Calculated properties

Task: estimate the r2SCAN result for InGa3P2Sb2 (Pm) (-4.5% uniaxial strain along [100], other dimensions held) (remark: without LO-TO splitting).
Answer: highest Γ-point phonon frequency 364 1/cm

Task: estimate the r2SCAN result for MgAg2GeSe4 (I-42m) (with the lattice vectors of MgAg2SnSe4) (remark: without LO-TO splitting).
Answer: highest Γ-point phonon frequency 271 1/cm

Q: What does PBEsol give for scheelite-type LuVO4 (I41/a) (remark: without LO-TO splitting)?
A: The highest Γ-point phonon frequency is 827 1/cm.
As measured, LuVO4 (I41/a) has a highest zone-centre phonon of 830 cm⁻¹ (Raman).

Q: What does PBEsol give for Cd3Se2Te (Pmm2) (remark: without LO-TO splitting)?
A: The highest Γ-point phonon frequency is 188 1/cm.

Q: What does PET-OMat-S (machine-learned potential) give for In4Al2PSb5 (P3m1) (remark: without LO-TO splitting)?
A: The highest Γ-point phonon frequency is 309 1/cm.

Q: What does PBEsol give for Al3B2N5 (R3m) (remark: without LO-TO splitting)?
A: The highest Γ-point phonon frequency is 1168 1/cm.

Q: What does PET-OMat-S+D3(BJ) (machine-learned potential) give for BeHg2STe2 (P6_3mc) (remark: without LO-TO splitting)?
A: The highest Γ-point phonon frequency is 582 1/cm.

Task: estimate the r2SCAN result for WPtCu (P4/nmm) (-1% biaxial strain in the (110) plane) (remark: without LO-TO splitting).
Answer: highest Γ-point phonon frequency 239 1/cm

Q: What does HSE06 give for ScZrTaO6 (P4_2nm) ((001) plane strained biaxially by +1.2%) (remark: without LO-TO splitting)?
A: The highest Γ-point phonon frequency is 823 1/cm.

Q: What does r2SCAN give for stannite-type Cu2CdGeTe4 (remark: without LO-TO splitting)?
A: The highest Γ-point phonon frequency is 222 1/cm.

Q: What does HSE06 give for YSH (P63/mmc) (-2% biaxial strain in the (11-20) plane) (remark: without LO-TO splitting)?
A: The highest Γ-point phonon frequency is 1271 1/cm.

Task: estimate the MACE-MPA-0 (machine-learned potential) result for Co3N (P6322) (remark: without LO-TO splitting).
Answer: highest Γ-point phonon frequency 430 1/cm

Task: estimate the PET-OMat-S (machine-learned potential) result for AgLiSn2Br6 (R3) (remark: without LO-TO splitting).
Answer: highest Γ-point phonon frequency 190 1/cm

Q: What does MACE-MPA-0 (machine-learned potential) give for ordered Sr2LaAl0.5In0.5O (I4/mmm) (with the lattice vectors of Ca4La2AlInO2) (remark: without LO-TO splitting)?
A: The highest Γ-point phonon frequency is 374 1/cm.

Q: What does PET-OMat-S+D3(BJ) (machine-learned potential) give for KCs2P (Fm-3m) (remark: without LO-TO splitting)?
A: The highest Γ-point phonon frequency is 122 1/cm.

Q: What does PBEsol give for SrNiCu2 (R3m) (remark: without LO-TO splitting)?
A: The highest Γ-point phonon frequency is 262 1/cm.

Task: estimate the PET-OMAD-S (machine-learned potential) result for PbSiGe6 (I-4) (+1% biaxial strain in the (001) plane) (remark: without LO-TO splitting).
Answer: highest Γ-point phonon frequency 343 1/cm

Q: What does MACE-MPA-0 (machine-learned potential) give for Cs2KCo3Se6 (C2/m) ((100) plane strained biaxially by -1.2%) (remark: without LO-TO splitting)?
A: The highest Γ-point phonon frequency is 241 1/cm.

Task: estimate the PET-OMAD-S (machine-learned potential) result for Nb2Mo3 (R-3m) (under 6 GPa) (remark: without LO-TO splitting).
Answer: highest Γ-point phonon frequency 248 1/cm

Q: What does HSE06 give for C15 TaV2 (+1.6% equibiaxial strain in (111), other strain components zero) (remark: without LO-TO splitting)?
A: The highest Γ-point phonon frequency is 298 1/cm.

Task: estimate the r2SCAN result for Sn3As4 (P-43m) (remark: without LO-TO splitting).
Answer: highest Γ-point phonon frequency 224 1/cm

Q: What does PBEsol give for CdHgZn2S4 (Cm) (+0.75% uniaxial strain along [010]) (remark: without LO-TO splitting)?
A: The highest Γ-point phonon frequency is 316 1/cm.

Task: estimate the PBEsol result for Ga2AlSb3 (I-4m2) (under uniaxial strain of +2.4% in the [100] direction) (remark: without LO-TO splitting).
Answer: highest Γ-point phonon frequency 321 1/cm

Task: estimate the PET-OMat-S (machine-learned potential) result for Pt2B (P63/mmc) (+2.25% shear strain between [0001] and [11-20]) (remark: without LO-TO splitting).
Answer: highest Γ-point phonon frequency 474 1/cm

Task: estimate the PBEsol result for InGaZnO4 (Imma) (remark: without LO-TO splitting).
Answer: highest Γ-point phonon frequency 625 1/cm

Task: estimate the r2SCAN result for PbGe3C2 (P3m1) (under 5 GPa) (remark: without LO-TO splitting).
Answer: highest Γ-point phonon frequency 695 1/cm

Task: estimate the r2SCAN result for InAl4Sb5 (I-4) (remark: without LO-TO splitting).
Answer: highest Γ-point phonon frequency 312 1/cm

Q: What does GFN1-xTB (tight binding) give for In4AlGaN6 (Pm) (+1% uniaxial strain along [100]) (remark: without LO-TO splitting)?
A: The highest Γ-point phonon frequency is 481 1/cm.

Q: What does PBEsol give for rutile-type ZrO2 (P4_2/mnm) ((001) plane strained biaxially by +2%) (remark: without LO-TO splitting)?
A: The highest Γ-point phonon frequency is 735 1/cm.
In experiments on unstrained ZrO2 (monoclinic, P21/c), the highest zone-centre phonon is 753 cm⁻¹ (powder, Raman spectroscopy).

Q: What does r2SCAN give for ordered Mg0.5Hg0.5Se0.75Te0.25 (R3m) ((11-20) plane strained biaxially by +1%) (remark: without LO-TO splitting)?
A: The highest Γ-point phonon frequency is 308 1/cm.

Q: What does r2SCAN give for MgCu2SnSe4 (I-4) (remark: without LO-TO splitting)?
A: The highest Γ-point phonon frequency is 284 1/cm.

Q: What does SevenNet-l3i5 (machine-learned potential) give for RuPtP (F-43m) (remark: without LO-TO splitting)?
A: The highest Γ-point phonon frequency is 185 1/cm.